## Na₂Hg (space group I4/mcm, No. 140)
DFT-LDA results
remark: without LO-TO splitting
highest-frequency Γ mode without LO–TO splitting: 205 1/cm

## BaSrTi₂O₆ (BST 50/50) (space group I4mm, No. 107)
rSCAN results
remark: doubtful: it includes the strain energy of another functional's geometry
E_f: -3.4 eV per atom

## Mg₂ZnCl₆ (space group C2/m, No. 12)
PET-OMat-S+D3(BJ) (machine-learned potential) results
E_f: -1.9 eV per atom

## InBr (indium monobromide) (space group Cmcm, No. 63), at the lattice parameters of InI
MACE-MPA-0 (machine-learned potential) results
lowest optical phonon frequency at Γ (imaginary shown as negative): -36.89 1/cm

## B₂NP (space group P3m1, No. 156)
GGA-PBE results
lowest optical phonon frequency at Γ (imaginary shown as negative): 275.2 1/cm

## ordered ZnIn₀.₅Al₁.₅ (space group Fmm2, No. 42), at the lattice parameters of Cu₂InAl₃
DFT-LDA results
theoretical VBM–CBM gap: 0.0 eV

## ordered ZnS₀.₅Se₀.₅ (space group P-4m2, No. 115)
PET-OMat-S+D3(BJ) (machine-learned potential) results
E_f: -0.8 eV per atom

## Sn₂LaTaO₆ (space group C2/m, No. 12)
SevenNet-l3i5+D3(BJ) (machine-learned potential) results
E_f: -2.3 eV per atom

## CsPbCl₃ (caesium lead chloride) (space group Pnma, No. 62)
DFT-LDA results
mass per unit volume: 4.908 g/cc
avg. NN distance r_NN: 2.902 Å
a-axis lattice constant: 8.938 Å
b-axis length: 4.341 Å
lattice parameter c: 15.57 Å
average distance from the Cl site to the atoms in its nearest-neighbour shell: 2.870 Å
observed: density = 4.24 g/cm³ (orthorhombic, 298 K), a = 7.899, b = 11.246, c = 7.896 Å (orthorhombic perovskite (GdFeO3-type), 300 K, Pnma setting, powder XRD, on the paper's own axes)

## GaAlO₃ (space group R-3, No. 148)
SevenNet-0 (machine-learned potential) results
lowest optical phonon frequency at Γ (imaginary shown as negative): 150.3 1/cm

## TiTaRuCo (space group F-43m, No. 216), 2 GPa
GGA-PBE results
remark: doubtful
degree of spin polarisation around E_F: 27.99 %

## Ti₃SiO₈ (space group C2, No. 5)
DFT-LDA results
remark: doubtful: it includes the strain energy of another functional's geometry
E_f: -3.1 eV per atom

## Pb₂HfTiO₆ (space group P4mm, No. 99), +0.8% (001) biaxial strain
GGA-PBEsol results
theoretical VBM–CBM gap: 1.7 eV

## ordered Mg₀.₅Zn₀.₅Se (space group P3m1, No. 156), -1% uniaxial deformation along [1-100]
MACE-MPA-0 (machine-learned potential) results
E_strained − E_unstrained: 0.447 meV atom⁻¹
uniaxial tensile stress (negative in compression): -0.558 GPa

## Ba₂SrTi₃O₉ (space group Amm2, No. 38), -0.75% uniaxial deformation along [100]
rSCAN results
theoretical VBM–CBM gap: 2.4 eV

## ZnAl₂GeO₆ (space group I4/m, No. 87)
MACE-MPA-0 (machine-learned potential) results
E_f: -1.7 eV per atom

## Zr₃Ti₃In₂C₂ (space group P-4m2, No. 115)
GGA-PBEsol results
remark: doubtful: it includes the strain energy of another functional's geometry
E_f: -0.6 eV per atom

## ordered Sc₀.₅In₀.₅N (space group P4/nmm, No. 129)
GGA-PBEsol results
harmonic mean of the directional hole effective masses: 0.500 m0

## CaH₂O₂, two-dimensional (2D) nanosheet
r²SCAN results
lowest optical phonon frequency at Γ (imaginary shown as negative): 248.4 1/cm

## ordered Al₁.₅Ga₀.₅S₃ (space group R3, No. 146), +1.5% uniaxial deformation along [0001]
MACE-MPA-0 (machine-learned potential) results
E_strained − E_unstrained: 1.736 meV atom⁻¹
uniaxial tensile stress (negative in compression): 2.084 GPa

## Pt2Ni2GeSi3 (space group Pm)
GGA-PBE results
remark: doubtful: it includes the strain energy of another functional's geometry
E_f: -0.5 eV per atom

## HfTaNb₂N₄ (space group P2/m, No. 10), 5 GPa
GGA-PBE results
V/N: 11 A^3/atom

## PtCoGe₂ (space group Pmc2₁, No. 26)
SevenNet-l3i5 (machine-learned potential) results
E_f: -0.4 eV per atom

## ordered W₀.₇₅Mo₀.₂₅O₃ (space group I4mm, No. 107), +1.6% uniaxial deformation along [001]
MS2 results
remark: doubtful
harmonic mean of the directional hole effective masses: 1.626 m0

## MoNi (space group P4/mmm)
DFT-LDA results
density of states within about 0.2 eV of the Fermi energy: 1.075 states/eV per atom
largest atomic spin magnetic moment: 0.000 μB

## Ge₂HfTiO₆ (space group Fm-3m, No. 225)
GGA-PBE results
remark: doubtful: it includes the strain energy of another functional's geometry
E_f: -2.1 eV per atom

## LiInS₂ (lithium indium disulfide) (space group R3m, No. 160)
revTPSS results
harmonic mean of the directional hole effective masses: 0.797 m0

## Fe3Co4 (space group R-3m)
DFT-LDA results
density of states within about 0.2 eV of the Fermi energy: 1.564 states/eV per atom

## TiPtSi (space group Pnma, No. 62), -4.5% (001) biaxial strain
GGA-PBEsol results
V/N: 14 A^3/atom

## Pt2Mo-type VNi₂ (space group Immm, No. 71)
GGA-PBE results
V/N: 11 A^3/atom
observed: volume = 11.57 Å³/atom (diffraction)

## heazlewoodite-type nickel subselenide, -1% (0001) biaxial strain
revPBE results
density of states within about 0.2 eV of the Fermi energy: 0.402 states/eV per atom

## V₂Nb₃Ta₂C₇ (space group R3m, No. 160)
PET-OMat-S (machine-learned potential) results
bulk elastic modulus: 289 GPa